Computed values

Crystal  Space group  Case  Theory  Result  lab value
α-beryllium chloride  -  -  r2SCAN  formation enthalpy -1.64 eV atom⁻¹  formation enthalpy -490 kJ/mol, or -1.693 eV/atom (powder, 298 K, reaction calorimetry)
PtCd$_{4}$ intermetallic  Im$\bar{3}$m, no. 229  treated as non-magnetic  r2SCAN  V/N 24.1 A^3/atom  -
zinc silicate (Zn$_{2}$SiO$_{4}$)  Fd$\bar{3}$m, no. 227  (211) face  r2SCAN  surface energy γ 1.16 J m⁻²  -
O$_{18}$S$_{6}$  P$\bar{1}$, no. 2  -  r2SCAN+D4  compression modulus 12 GPa  -
Zr5O2N4I4  Pmm2  -  HSE06  computed energy band gap 2.28 eV  -
Mn$_{2}$TiSn intermetallic  Fm$\bar{3}$m, no. 225  (110) face  r2SCAN  surface energy γ 1.35 J m⁻²  -
barium calcium yttrium carbide (Ba$_{2}$CaY$_{2}$C$_{3}$)  P2$_{1}$/m, no. 11  -  r2SCAN  formation enthalpy -0.23 eV atom⁻¹  -
FeSc2TaS6  P3m1  -  r2SCAN+rVV10  computed energy band gap 0.13 eV  -